TlCuHfSe3 [Cmcm]; r2SCAN+rVV10; B_0 46 GPa
CrN [P-6m2]; r2SCAN; B_0 229 GPa [experiment: CrN (Pnma): bulk modulus 243 GPa (zero-pressure modulus from compression)]
ordered Ga0.25Al0.75N [Pm]; r2SCAN; B_0 207 GPa
Al16SiAs15 [I-43m]; r2SCAN; B_0 75 GPa
ordered InAs0.5P0.5 [P-4m2]; r2SCAN+rVV10; B_0 65 GPa
Ag2HgAsP [Cmc21]; r2SCAN; B_0 53 GPa
CuCl2 [Pnnm]; r2SCAN+rVV10; B_0 26 GPa
ZnGa2SnN4 [Pmn21]; r2SCAN; B_0 173 GPa
GdNb3O6 [P6322]; r2SCAN; B_0 168 GPa
Ge3Te2Se [P3m1]; r2SCAN+rVV10; B_0 39 GPa
BiAs [R3m]; r2SCAN+D4; B_0 44 GPa
Ni3CoO4 [Pm-3m]; r2SCAN+U; B_0 207 GPa
HfTi5O6 [P-62m]; r2SCAN; B_0 226 GPa
Nb6InSi [Pmna]; r2SCAN; B_0 170 GPa
IrAl4 [C2/m]; r2SCAN; B_0 117 GPa
chalcopyrite TlAgS2; r2SCAN+rVV10; B_0 57 GPa
CuWMoO7 [P-1]; r2SCAN; B_0 61 GPa
Ba2Ta5Nb10O32 [R3]; r2SCAN; B_0 142 GPa
Mo2Si [P6222]; PBEsol; B_0 262 GPa
Al2VS4 [R-3m]; r2SCAN+rVV10; B_0 42 GPa
Sn(PO4)F [Pnma]; r2SCAN+rVV10; B_0 72 GPa
VF4 [P21/c]; r2SCAN+U+rVV10; B_0 29 GPa
Pb7Sb2F20 [C2/m]; r2SCAN+rVV10; B_0 61 GPa
ordered KAs0.5P0.5 [P212121]; r2SCAN+rVV10; B_0 22 GPa